DFT results

rhombohedral Y₃InN₄ (R3̄m), -1.6% [0001] uniaxial strain
functional: r²SCAN
a: 3.454 Å
lattice constant c: 32.52 Å
volumetric mass density: 6.486 g/cm^3
mean NN distance: 2.404 Å
minimum first-shell coordination distance d_min of Y: 2.392 Å
first-shell Y bond distance (max.): 2.438 Å

monoclinic MnFe₂Co (P2/m), biaxially strained by +1% in the (001) plane
functional: r²SCAN
net magnetization: 2.60 μB/atom

monoclinic HfMoAs₄ (Cm)
functional: PBEsol
formation enthalpy: -0.52 eV per atom

orthorhombic FeNi₃B₂ (Fmm2), +1.5% biaxial strain parallel to (100), zero out-of-plane strain
functional: PET-OMat-S (machine-learned potential)
E(ε) − E(0): 6.957 meV/atom
mean biaxial stress (tension positive): 8.083 GPa

NaNbO2S (P4/mmm), at 15 GPa
functional: PBEsol
directionally averaged hole effective mass (harmonic mean): 0.203 m₀

hexagonal RePt₉ (P6̄m2)
functional: PET-OMat-S (machine-learned potential)
formation enthalpy: 0.00 eV per atom

trigonal CoAgGa (P3m1), alternating spin-up and spin-down (101̄0) planes
functional: vdW-DF-cx
average DOS within approximately ±0.4 eV of the Fermi level: 0.934 states/eV per atom
highest spin moment of any atom: 0.001 μ_B
energy relative to the ferromagnetically initialized state: 34.60 meV per Co atom

rhombohedral AlBN₂ (R3m)
functional: TPSS
volume: 8.3 Å^3/atom

orthorhombic ordered Hf₀.₂₅Zr₀.₇₅O₂ (Pmmm)
functional: PBEsol
formation enthalpy: -3.48 eV per atom

Ti3NbN4 (Pm-3m)
functional: WC
volume: 9.8 Å^3/atom

Ga7Te10 (R32), at 4 GPa
functional: HSE06@PBE
theoretical energy band gap: 1.49 eV

tetragonal KLaHf₂O₆ (P4/mmm)
functional: PBEsol
remark: without LO-TO splitting
highest phonon wavenumber at q = 0 (without LO–TO splitting): 785 cm⁻¹

cubic RbCdF₃
functional: PBEsol
remark: without LO-TO splitting
highest phonon wavenumber at q = 0 (without LO–TO splitting): 418 cm⁻¹

trigonal CdPbSeTe (P3m1)
functional: PBEsol
directionally averaged hole effective mass (harmonic mean): 0.509 m₀

Na6ZnSn2 (C2/m), +2.4% biaxial strain in the (010) plane
functional: PBEsol
first-shell Zn bond distance (max.): 2.582 Å
ε⊥ (normal to the (010) plane): -0.846 %

orthorhombic TaW (Cmmm)
functional: PBE
volume: 17.0 Å^3/atom

Ba2ScTaO6 (P4/mmm)
functional: AM05
theoretical Eg (direct): 1.139 eV
expt.: Ba2ScTaO6 (Fm-3m): band gap = 4.66 eV (powder, diffuse reflectance)

monoclinic LiCaCoF₆ (Cc)
functional: PBE+U
a: 5.182 Å
unit-cell parameter b: 8.876 Å
lattice constant c: 9.892 Å
angle β between the conventional lattice vectors a and c: 90.20 degrees

tetragonal InGa₂PSb₂ (I4̄m2)
functional: PET-MAD-S 1.6 (machine-learned potential)
formation enthalpy: -0.23 eV per atom

NiAs-type CrSb
functional: PBEsol
a: 3.957 Å
volumetric mass density: 7.357 g/cm^3
mean NN distance: 2.704 Å
expt.: a = 4.108, c = 5.44 Å (NiAs type), density = 7.11 g/cm³ (hexagonal, 298 K)

orthorhombic ordered W₀.₇₅Mo₀.₂₅Se₂ (Pmm2), biaxially strained by -1.5% in the (010) plane
functional: optB88-vdW
theoretical energy band gap: 1.02 eV

cubic BaHF (F4̄3m)
functional: GW (G0W0@PBE)
theoretical Eg (direct): 6.392 eV

monoclinic Hf₃Ti₃N₄O₆ (Cm), biaxially strained by +2.4% in the (001) plane
functional: PBEsol
electron band mass: 1.20 m₀

tetragonal Mg₆CdZnO₈ (P4/mmm)
functional: revPBE
theoretical Eg (direct): 2.934 eV

monoclinic CoPd₂NiGe₄ (Pm), -1.5% [001] uniaxial strain
functional: optB88-vdW
average DOS within approximately ±0.2 eV of the Fermi level: 0.320 states/eV per atom

CrZr3N4 (R-3m)
functional: MACE-MPA-0 (machine-learned potential)
G_Hill: 115.4 GPa
Hill Young's modulus EH: 295.9 GPa
elastic stiffness constant C11: 393.1 GPa
elastic stiffness constant C12: 155.8 GPa
elastic stiffness constant C13: 152.5 GPa
elastic stiffness constant C33: 335.7 GPa

face-centered cubic Pd
functional: PBEsol
elastic stiffness constant C44: 77.98 GPa
vt (polycrystal): 2.101 km s⁻¹
Debye temperature (elastic): 289.0 K
expt.: C44 = 71.37 GPa (single crystal, 293 K, ultrasonic), transverse speed of sound = 2.005 km/s (cubic, 0 K), Debye temperature = 274 K (fcc)

trigonal RhCo₂ (P3̄m1)
functional: r²SCAN
net magnetization: 1.55 μB/atom

trigonal Na₂LiClBr₂ (P3m1)
functional: GW (G0W0@LDA)
theoretical Eg (direct): 6.595 eV

cubic BaSrTi₂O₆ (Fm3̄m), biaxially strained by +2.4% in the (001) plane
functional: PBEsol
E(ε) − E(0): 14.79 meV/atom
mean biaxial stress (tension positive): 7.812 GPa

W4S7Se (Pm), -1% uniaxial strain along [010]
functional: GFN1-xTB (tight binding)
directionally averaged hole effective mass (harmonic mean): 0.695 m₀
E(ε) − E(0): 1.073 meV/atom
longitudinal stress in uniaxial tension (+) or compression (−): -2.023 GPa

Sr2MoCrO6 (P4/mmm)
functional: PET-OMat-S (machine-learned potential)
remark: not the ground state
softest optical mode frequency at q = 0 (negative if unstable): 94.57 cm⁻¹